Simulation summary

formula  symmetry  measured  theory  volume [Å³ per atom]
RhTeCl  C2/m  -  vdW-DF3-opt2  22.9
ZrNi3B2  No. 191  -  r2SCAN meta-GGA  10.5
orthorhombic PbO  -  volume = 19.30 Å³/atom (diffraction)  rev-vdW-DF2  19.9
Rb2BaBeI6  Cmc21  -  r2SCAN meta-GGA  47.4
Y3CuO6  No. 2  -  r²SCAN+rVV10  12.7
ZnIBr  C2/m  -  r2SCAN meta-GGA  37.7
LiMg2Ga3  No. 194  -  r2SCAN meta-GGA  17.7
Ba2CaCl6  No. 189  -  r2SCAN meta-GGA  26.8
CaInSn2  No. 123  -  DFT (PBEsol)  25.5
Li4MnOF4  I4/mmm  -  r2SCAN meta-GGA  8.9
Ag4TeSeS6  No. 8  -  r2SCAN meta-GGA  23.2
CrS2  C2/m  -  r²SCAN+rVV10  17.6
BaIn2O4  No. 227  BaIn2O4 (P21/c): volume = 14.68 Å³/atom (diffraction)  r2SCAN meta-GGA  16.1
BaGa2Ge2  No. 139  -  DFT (PBE)  23.5
CaLu2Te2Br4  C2/m  -  r²SCAN+rVV10  33.1
CdGa2Ge2Te2I2  P-3m1  -  r²SCAN+D4  30.6
MgWN2  No. 194  -  r2SCAN meta-GGA  9.7
inverse perovskite La3InN  -  volume = 26.96 Å³/atom (diffraction)  r2SCAN meta-GGA  27.1
AgTa3S6  No. 189  -  r²SCAN+rVV10  20.2
UTeO6  No. 148  -  r2SCAN meta-GGA  14.5
RbGeCl3  R3m  RbGeCl3 (P21/m): volume = 30.86 Å³/atom (diffraction)  HSE06 hybrid DFT  34.4
Os2Au3GaAl2  P4/mmm  -  DFT (PBEsol)  14.9
Ca3CdN  No. 221  -  r2SCAN meta-GGA  23.9
AgPbMgF5  No. 2  -  r2SCAN meta-GGA  13.3
KNa2MgP  P4/nmm  -  r2SCAN meta-GGA  30.2
CsBi2ClF6  No. 166  -  r²SCAN+rVV10  19.6
LiReAl2  No. 139  -  r2SCAN meta-GGA  13.6
AgScS2  No. 166  -  r2SCAN meta-GGA  19.4
Rb2KFeF6  No. 225  volume = 17.44 Å³/atom (293 K, diffraction)  r²SCAN+U  17.5
KLi2ZrP2  No. 164  -  r²SCAN+rVV10  22.9
LaPdGa2  No. 63  -  r2SCAN meta-GGA  20.3
NaPd3  No. 166  -  r2SCAN meta-GGA  17.6